crystal, symmetry, case, functional, remark, calculated smallest direct gap [eV], measured
cubic AlN(110), "Fm-3m, #225", 5.7 Å slab, LDA, -, 0.869, "AlN (F-43m): smallest direct gap = 5.93 eV (film, spectroscopic ellipsometry)"
GeSb2STe3, R3m, "sheet, 2 layers", r2SCAN+rVV10, doubtful: the gap is so narrow that the bands may be crossed or inverted, 0.116, -